V3TiC4 (space group Cmmm); rev-vdW-DF2; volume per atom: 9.2 A^3/atom
Zr3S4Te2 (space group P-3m1), at 3 GPa; rVV10; volume per atom: 24.0 A^3/atom
hexagonal SrNi₂Al₉ (space group P6/mmm, no. 191); WC; volume per atom: 17.5 A^3/atom
rhombohedral Ba₂SrRe₂O₈ (space group R3̄m, no. 166); HSE06 hybrid DFT (remark: not the ground state); volume per atom: 16.8 A^3/atom
Al2B5N6P (space group R3m); GGA-PBEsol; volume per atom: 8.0 A^3/atom
tetragonal RhPt₃Zn₄ (space group P4/mmm, no. 123); r2SCAN+SOC; volume per atom: 13.8 A^3/atom
rhombohedral ordered GeS₀.₂₅Te₀.₇₅ (space group R3̄m, no. 166); GGA-PBEsol; volume per atom: 23.9 A^3/atom
tetragonal YCu₂GeSi (space group I4mm, no. 107); HSE06 hybrid DFT; volume per atom: 16.3 A^3/atom
Ba2MgF6 (space group P-3m1); r2SCAN meta-GGA; volume per atom: 14.3 A^3/atom
rhombohedral Ag₂ZrCl₆ (space group R3̄, no. 148), -2% biaxial strain in the (0001) plane; r2SCAN+rVV10; volume per atom: 23.7 A^3/atom
tetragonal ZrNbSi₂As₂ (space group P4mm, no. 99); GGA-PBEsol; volume per atom: 16.7 A^3/atom
cubic ZnAu₃ (space group Pm3̄m, no. 221); HSE06 hybrid DFT; volume per atom: 16.8 A^3/atom [measured: ZnAu3 (Cmce): volume 16.26 Å³/atom (diffraction)]
cubic TiRuNiAl (space group F4̄3m, no. 216); optPBE-vdW; volume per atom: 13.6 A^3/atom
cubic Cu₆In₂N (space group Fm3̄m, no. 225); PET-OMat-S (machine-learned potential); volume per atom: 13.6 A^3/atom
RbNaMgO2 (space group C2/c), -1.5% biaxial strain in the (001) plane; MACE-MPA-0 (machine-learned potential); volume per atom: 16.2 A^3/atom
trigonal CaAl₂C₂ (space group P3̄m1, no. 164); GGA-PBEsol; volume per atom: 12.9 A^3/atom
SrNiSnN (space group P4/nmm); SevenNet-0 (machine-learned potential); volume per atom: 18.6 A^3/atom
monoclinic ordered Sn₀.₅Ge₀.₅Se (space group Cm, no. 8); SevenNet-0 (machine-learned potential); volume per atom: 26.7 A^3/atom
tetragonal CaRuAl₂ (space group P4/mmm, no. 123); SCAN; volume per atom: 17.9 A^3/atom
monoclinic Ta₅Pt (space group P2/m, no. 10); MACE-MPA-0 (machine-learned potential); volume per atom: 17.8 A^3/atom
orthorhombic Sn₄PbS₂Se₃ (space group Imm2, no. 44); DFT-LDA; volume per atom: 24.9 A^3/atom
Ti4Pt3Cu (space group Pmmm); HSE06 hybrid DFT; volume per atom: 14.9 A^3/atom
monoclinic ZrPt₂S₂Se₄ (space group C2/m, no. 12); HSE06+D3(BJ); volume per atom: 20.4 A^3/atom
AgScSnS4 (space group Imma); r2SCAN meta-GGA; volume per atom: 22.3 A^3/atom
Sc2Pt4ZnCd (space group Cmmm); MACE-MPA-0 (machine-learned potential); volume per atom: 16.8 A^3/atom
monoclinic RbLiMgO₂ (space group C2/m, no. 12); MACE-MPA-0 (machine-learned potential); volume per atom: 14.7 A^3/atom
rhombohedral NiO (space group R3̄m, no. 166), -2% uniaxial strain along [1-100]; r2SCANh; volume per atom: 8.9 A^3/atom [measured: unstrained NiO (Fm-3m): volume 9.12 Å³/atom (diffraction)]
orthorhombic NaAcPb₂Se₂S₂ (space group Imm2, no. 44); optB88-vdW; volume per atom: 28.3 A^3/atom
Hf4Ta2Nb2Si3Ge (space group C2); PET-OMat-S (machine-learned potential); volume per atom: 18.1 A^3/atom
cubic Ba₂RuZnO₆ (space group Fm3̄m, no. 225), -2% uniaxial strain along [111]; GGA-PBEsol (remark: not the ground state); volume per atom: 12.7 A^3/atom
tetragonal Ir₃Si (space group I4/mcm, no. 140); DFT-LDA; volume per atom: 13.4 A^3/atom
LiNbO3-type ZnTiO3 (space group R3c), -1.5% biaxial strain in the (0001) plane; rigid-ion Morse (force field); volume per atom: 9.9 A^3/atom